{"formula": "hexagonal ZnS", "sg": "P63/mmc, no. 194", "lab value": "ZnS (8-layer polytype, P63mc): volume = 19.71 Å³/atom (diffraction)", "xc": "r2SCAN meta-GGA", "V/N [Å^3/atom]": 19.9}
{"formula": "monoclinic LiCaMnV2P3O12", "sg": "Cc, no. 9", "xc": "r2SCAN+U", "V/N [Å^3/atom]": 11.4}
{"formula": "orthorhombic Y2Ca3Ge5", "sg": "Cmcm, no. 63", "xc": "r2SCAN meta-GGA", "V/N [Å^3/atom]": 23.7}
{"formula": "Nb4Pb2C3", "sg": "P-3m1", "xc": "r2SCAN meta-GGA", "V/N [Å^3/atom]": 16.5}
{"formula": "Cu2Mg7O9", "sg": "I4/mmm", "xc": "r2SCAN+U", "V/N [Å^3/atom]": 9.4}
{"formula": "tetragonal SnPd5Te2", "sg": "I4/mmm, no. 139", "xc": "r2SCAN meta-GGA", "V/N [Å^3/atom]": 19.8}
{"formula": "orthorhombic SnK2O2", "sg": "P212121, no. 19", "xc": "r2SCAN meta-GGA", "V/N [Å^3/atom]": 21.8}
{"formula": "cubic Sc6MgC2O6", "sg": "Fm-3m, no. 225", "xc": "r2SCANh", "V/N [Å^3/atom]": 11.7}